{"formula": "CdO", "sg": "Fm-3m, #225", "case": "under biaxial strain of -1% in the (001) plane", "xc": "PET-OMat-S (machine-learned potential)", "volume [Å³ per atom]": 14, "experiment": "unstrained CdO (Fm-3m): volume 12.95 Å³/atom (diffraction)"}
{"formula": "NaIn4I5", "sg": "R-3m, #166", "xc": "PET-OMat-S (machine-learned potential)", "lowest optical phonon at the zone centre (negative if imaginary) [cm⁻¹]": 21.63}
{"formula": "SnSi5N8", "sg": "F-43m, #216", "xc": "rev-vdW-DF2", "formation energy [eV per atom]": -0.8}
{"formula": "ScCo2Ga4", "sg": "R-3m", "xc": "MACE-MPA-0 (machine-learned potential)", "elastic constant C44 [GPa]": 45.86, "Poisson's ratio (Hill average)": 0.298, "longitudinal speed of sound in a polycrystal [km/s]": 4.962, "transverse speed of sound in a polycrystal [km/s]": 2.661, "elastic Debye temperature [K]": 359.4}